Calculations on NiAs-type NiSb with PBEsol yield a volume of 16.8 Å^3/atom. Measurements on NiSb (P63/mmc) find a volume of 17.22 Å³/atom (diffraction).